Computed values

## ScAlN2 [P4/mmm], +1.6% biaxial strain in the (001) plane, other dimensions held
N12 results
remark: without LO-TO splitting
highest zone-center phonon: 615 cm-1

## Al5N4As [I-4m2]
PBEsol results
remark: without LO-TO splitting
highest zone-center phonon: 725 cm-1

## orthorhombic Mo$_2$TaTi [Pmmm, orthorhombic]
HSE06 results
remark: without LO-TO splitting
highest zone-center phonon: 291 cm-1

## hexagonal ordered WSe$_{1.5}$Te$_{0.5}$ [P$\bar{6}$m2, hexagonal]
rVV10 results
remark: without LO-TO splitting
highest zone-center phonon: 284 cm-1

## monoclinic Sn$_2$Pd$_2$Ba [C2/m, monoclinic]
MACE-MPA-0 (machine-learned potential) results
remark: without LO-TO splitting
highest zone-center phonon: 163 cm-1

## Zr2SiGeO8 [I-4m2]
HISS results
remark: without LO-TO splitting
highest zone-center phonon: 1008 cm-1

## cubic TiPbF$_6$ [Fm$\bar{3}$m, cubic], +3% [001] uniaxial strain
r²SCAN results
remark: without LO-TO splitting
highest zone-center phonon: 623 cm-1

## monoclinic CdAg$_2$GeSeTe$_3$ [Cm, monoclinic]
MACE-MPA-0 (machine-learned potential) results
remark: without LO-TO splitting
highest zone-center phonon: 201 cm-1

## Ba3Pd3Zn3GaSi2 [Cm]
PBEsol results
remark: without LO-TO splitting
highest zone-center phonon: 314 cm-1

## cubic OsScNaH$_6$ [F$\bar{4}$3m, cubic], with the lattice vectors of NaLaOsH$_6$
PBEsol+D3(BJ) results
remark: without LO-TO splitting
highest zone-center phonon: 1921 cm-1

## orthorhombic NbK$_3$O$_4$ [Imm2, orthorhombic], with the lattice vectors of Tl$_3$NbO$_4$
r²SCAN results
remark: without LO-TO splitting
highest zone-center phonon: 860 cm-1

## La2Ag2Al [Immm], on the lattice of Ca2Ag2Al
SevenNet-0 (machine-learned potential) results
remark: without LO-TO splitting
highest zone-center phonon: 248 cm-1

## monoclinic PbTiSr$_2$O$_6$ [C2/m, monoclinic]
HISS results
remark: without LO-TO splitting
highest zone-center phonon: 806 cm-1

## Cd2ZnO3 [Cc]
r²SCAN results
remark: without LO-TO splitting
highest zone-center phonon: 519 cm-1

## tetragonal AlAuPt$_2$ [P4/mmm, tetragonal]
EAM (force field) results
remark: without LO-TO splitting
highest zone-center phonon: 259 cm-1

## 1T-HfS2 [P-3m1]
LDA results
remark: without LO-TO splitting
highest zone-center phonon: 343 cm-1
observed: highest zone-centre phonon = 340.2 cm⁻¹ (1T, 300 K, Raman scattering)

## tetragonal Zr$_2$N [I4$_1$/amd, tetragonal], biaxial ε$_∥$ = +4.5%, (001) plane
PBEsol results
remark: without LO-TO splitting
highest zone-center phonon: 572 cm-1

## tetragonal Pt$_2$PdFe [P4/mmm, tetragonal], +0.75% [110] uniaxial strain
PBEsol results
remark: without LO-TO splitting
highest zone-center phonon: 221 cm-1

## W2C [R-3m]
PET-OMAD-S (machine-learned potential) results
remark: without LO-TO splitting
highest zone-center phonon: 727 cm-1

## tetragonal Y$_2$Ag [P4/mmm, tetragonal]
PET-MAD-S 1.6 (machine-learned potential) results
remark: without LO-TO splitting
highest zone-center phonon: 141 cm-1

## orthorhombic BiAuKCs [Ama2, orthorhombic]
r²SCAN results
remark: without LO-TO splitting
highest zone-center phonon: 147 cm-1

## tetragonal Sb$_4$AlNAs$_4$ [I$\bar{4}$, tetragonal]
PBEsol results
remark: without LO-TO splitting
highest zone-center phonon: 380 cm-1

## trigonal MoVC [P31m, trigonal]
PET-OMat-S (machine-learned potential) results
remark: without LO-TO splitting
highest zone-center phonon: 671 cm-1

## cubic TiWTa$_2$ [F$\bar{4}$3m, cubic]
r²SCAN results
remark: without LO-TO splitting
highest zone-center phonon: 228 cm-1

## orthorhombic AlSc$_2$N$_3$ [Immm, orthorhombic], at 10 GPa
r²SCAN results
remark: without LO-TO splitting
highest zone-center phonon: 670 cm-1

## ZnNi2Ga [Fm-3m]
HSE06 results
remark: without LO-TO splitting
highest zone-center phonon: 227 cm-1

## MgZrTeO6 [P312]
r²SCAN results
remark: without LO-TO splitting
highest zone-center phonon: 674 cm-1

## TaVO5 [P-1]
PET-MAD-S 1.6 (machine-learned potential) results
remark: without LO-TO splitting
highest zone-center phonon: 923 cm-1

## tetragonal HgBaAsH [P4/nmm, tetragonal], biaxial ε$_∥$ = -1%, (001) plane
PET-MAD-S 1.6 (machine-learned potential) results
remark: without LO-TO splitting
highest zone-center phonon: 752 cm-1

## hexagonal Al$_6$Hf$_2$Y [P6/mmm, hexagonal]
MACE-MPA-0 (machine-learned potential) results
remark: without LO-TO splitting
highest zone-center phonon: 433 cm-1

## wurtzite CdS [P6$_3$mc, hexagonal], -2% [0001] uniaxial strain
r²SCAN results
remark: without LO-TO splitting
highest zone-center phonon: 298 cm-1
observed: CdS (F-43m): highest zone-centre phonon = 246 cm⁻¹ (film, 4.1 nm, 100 K, in situ resonant Raman)

## monoclinic VAlO$_4$ [C2/m, monoclinic]
PET-MAD-S 1.6 (machine-learned potential) results
remark: without LO-TO splitting
highest zone-center phonon: 949 cm-1